{"compound": "cubic TaB12", "space_group": "Fm-3m", "method": "DFT (r2SCAN)", "formation energy [eV/atom]": 0.01}
{"compound": "LuHfNi2Ga4", "space_group": "Amm2", "method": "DFT (r2SCAN)", "density of states within about 0.2 eV of the Fermi level [states/eV per atom]": 0.221}
{"compound": "hexagonal Pb2Al6Mn", "space_group": "P-62m", "method": "hybrid DFT (HSE06)", "remark": "doubtful", "volume [Å³/atom]": 20.3}
{"compound": "triclinic NaC9H7O7", "space_group": "P-1", "system": "under uniaxial strain of -1.5% in the [001] direction", "experiment": "NaC9H7O7 (P-1): a = 7.053, b = 7.124, c = 10.566 Å (single crystal, 296 K, single-crystal X-ray diffraction, on the paper's own axes)", "method": "DFT (r2SCAN)", "lattice constant a [Å]": 7.145, "lattice constant c [Å]": 10.40, "density [g/cm³]": 1.738, "mean distance to the nearest neighbour [Å]": 1.194, "shortest distance from O to its first shell of neighbours [Å]": 0.972}
{"compound": "Ti2ZrCo3", "space_group": "P4/mmm", "method": "DFT (PBEsol)", "density of states within about 0.2 eV of the Fermi level [states/eV per atom]": 0.882, "shear modulus (Hill average) [GPa]": 57.02, "Young's modulus (Hill average) [GPa]": 155.0, "elastic constant C11 [GPa]": 252.3, "elastic constant C12 [GPa]": 172.4, "elastic constant C13 [GPa]": 122.7}
{"compound": "tetragonal InFe2Hf2", "space_group": "P4/mbm", "method": "DFT (PBEsol)", "formation energy [eV/atom]": -0.22}
{"compound": "rhombohedral YMg2SbO6", "space_group": "R3", "system": "[0001]–[1-100] shear strain: +2.4%", "method": "DFT (PBEsol)", "remark": "doubtful", "hole mass (harmonic mean over directions) [m_e]": 3.599}
{"compound": "C17H15NO4", "space_group": "P1", "system": "-2% biaxial strain in the (001) plane", "method": "HSE06+D3(BJ)", "computed smallest direct gap [eV]": 3.387}
{"compound": "monoclinic In4BaAs2", "space_group": "C2/m", "method": "DFT (r2SCAN)", "formation energy [eV/atom]": -0.38}
{"compound": "Ru (ruthenium)", "system": "under biaxial strain of +1.6% in the (0001) plane", "method": "DFT (r2SCAN)", "density of states within about 0.2 eV of the Fermi level [states/eV per atom]": 0.788, "mean Fermi velocity [10⁵ m/s]": 6.912, "energy relative to the unstrained cell [meV/atom]": 13.43, "mean in-plane stress, positive in tension [GPa]": 9.925}
{"compound": "Hf2SiGe", "space_group": "Pmc21", "method": "PET-OMat-S (machine-learned potential)", "formation energy [eV/atom]": -0.70}
{"compound": "hexagonal GaNiO3", "space_group": "P63/mmc", "method": "MACE-MPA-0 (machine-learned potential)", "remark": "without LO-TO splitting", "highest zone-center phonon frequency [cm-1]": 609}
{"compound": "cubic CsPbCl3", "space_group": "Pm-3m", "system": "+3% uniaxial strain along [110], other dimensions held", "method": "WC", "computed smallest direct gap [eV]": 1.926}
{"compound": "monoclinic SnGeSi4N8", "space_group": "Pm", "system": "under uniaxial strain of +1% in the [100] direction", "method": "HSE06@PBE", "computed band gap [eV]": 4.25}
{"compound": "orthorhombic Pb4SrSe4S", "space_group": "Immm", "method": "AK13", "computed band gap [eV]": 1.92}
{"compound": "CdNiOS", "space_group": "P4/nmm", "method": "DFT (PBEsol)", "reflectance at 589 nm [%]": 31.36, "refractive index at 589 nm": 1.897, "extinction coefficient at 589 nm": 1.632, "refractive index at 193 nm": 1.619, "extinction coefficient at 193 nm": 1.380}
{"compound": "monoclinic NbTaO5", "space_group": "Pm", "system": "under biaxial strain of +0.8% in the (001) plane", "method": "AM05", "computed band gap [eV]": 1.58}
{"compound": "rhombohedral TaLaBa2O6", "space_group": "R-3", "method": "DFT (r2SCAN)", "remark": "doubtful: the cell's symmetry or starting geometry may have kept it from a lower structure", "mean electron effective mass [m_e]": 0.86}
{"compound": "Sb3AsS6", "space_group": "P21/m", "method": "rev-vdW-DF2", "volume [Å³/atom]": 24.4}
{"compound": "tetragonal Al3Co2", "space_group": "I4/mmm", "method": "PET-OMat-S (machine-learned potential)", "volume [Å³/atom]": 12.4}
{"compound": "SrLaZnNbO6", "space_group": "P1", "method": "MACE-MPA-0 (machine-learned potential)", "remark": "without LO-TO splitting", "highest zone-center phonon frequency [cm-1]": 728}
{"compound": "orthorhombic Sc2GaN3", "space_group": "Cmcm", "system": "(100) biaxial strain, ε_∥ = +3%, ε_⊥ = 0", "method": "DFT (PBEsol)", "remark": "doubtful: two programs disagree under PBEsol", "energy relative to the unstrained cell [meV/atom]": 25.27}
{"compound": "Cs3AlF6", "space_group": "I4/mmm", "method": "DFT-LDA", "formation energy [eV/atom]": -3.31}
{"compound": "tetragonal Cs2N3Cl", "space_group": "P4/mbm", "method": "DFT (PBEsol)", "volume [Å³/atom]": 25.2}
{"compound": "cubic GaAu2Mg", "space_group": "Fm-3m", "method": "MS1", "formation energy [eV/atom]": -0.46}
{"compound": "rhombohedral ZrSe2 (zirconium diselenide)", "space_group": "R-3m", "method": "DFT-LDA", "elastic constant C33 [GPa]": 40.34, "elastic constant C44 [GPa]": 2.17, "Poisson's ratio (Hill average)": 0.322}
{"compound": "tetragonal Ba5Se4Te", "space_group": "I4/m", "system": "in the unit cell of Sr5Se4Te", "method": "DFT (r2SCAN)", "shear modulus (Hill average) [GPa]": 26.75, "Young's modulus (Hill average) [GPa]": 71.41, "elastic constant C11 [GPa]": 150.1, "elastic constant C12 [GPa]": 45.26, "elastic constant C13 [GPa]": 21.29}
{"compound": "hexagonal BiPd2Cu6Sb", "space_group": "P-6m2", "method": "DFT (r2SCAN)", "reflectance at 589 nm [%]": 62.13, "refractive index at 589 nm": 2.606, "extinction coefficient at 589 nm": 3.811, "refractive index at 193 nm": 1.187, "extinction coefficient at 193 nm": 1.804}
{"compound": "tetragonal GaCu9Sc2", "space_group": "P4/mmm", "method": "DFT (r2SCAN)", "density [g/cm³]": 7.515, "mean distance to the nearest neighbour [Å]": 2.599, "lattice constant a [Å]": 3.924, "lattice constant c [Å]": 10.50, "mean distance from the Cu site to its 12 nearest neighbours [Å]": 2.678}
{"compound": "La4Rh4InGa", "space_group": "C2/m", "method": "DFT (r2SCAN)", "volume [Å³/atom]": 22.7}
{"compound": "rhombohedral Zn5BeS4Te2", "space_group": "R3", "method": "r²SCAN0", "onset of strong absorption (10 per μm) [eV]": 4.842, "reflectance at 589 nm [%]": 17.03, "refractive index at 589 nm": 2.405, "extinction coefficient at 589 nm": 0.000, "refractive index at 193 nm": 3.421, "extinction coefficient at 193 nm": 1.492}
{"compound": "tetragonal BiAuSr", "space_group": "I41md", "method": "DFT (PBEsol)", "density of states within about 0.2 eV of the Fermi level [states/eV per atom]": 0.427, "energy relative to the P-6m2 structure [meV/atom]": 36.39}